Simulation summary

Co2SbAsS2 [P2_1], +1.6% biaxial strain in the (001) plane, other dimensions held by GGA-PBE -> hole mass (harmonic mean over directions) 0.542 m_e, energy relative to the unstrained cell 7.442 meV/atom, mean in-plane stress, positive in tension 4.722 GPa
Y2InGaO6 [P-6m2], -1% uniaxial strain along [11-20] by MACE-MPA-0 (machine-learned potential) -> volume 13.7 Å³ per atom
SiPb [Pm-3m] by SCAN -> energy of formation 0.72 eV per atom
NaCoAs3O9 [Cc] by PBE+U -> net moment 0.21 μB per atom
Sr2MnO4 [I4/mmm], +1.6% biaxial strain in the (001) plane, other dimensions held by GGA-PBE -> mean distance to the nearest neighbour 2.116 Å, shortest distance from O to its first shell of neighbours 1.937 Å, longest distance from O to its first shell of neighbours 1.957 Å
BaCd2CSe [P3m1], +1% biaxial strain in the (0001) plane by GGA-PBEsol -> energy relative to the unstrained cell 1.354 meV/atom, mean in-plane stress, positive in tension 0.980 GPa
TiAlNb5Ru7 [Amm2], +2% uniaxial strain along [010] by GGA-PBE -> lattice constant a 3.076 Å, lattice constant b 4.508 Å, lattice constant c 31.44 Å, density 9.497 g/cm³, mean distance to the nearest neighbour 2.663 Å, shortest distance from Nb to its first shell of neighbours 2.629 Å
hexagonal close-packed Zn by GGA-PBEsol -> volume 14.1 Å³ per atom [lab value: volume 15.21 Å³/atom (diffraction)]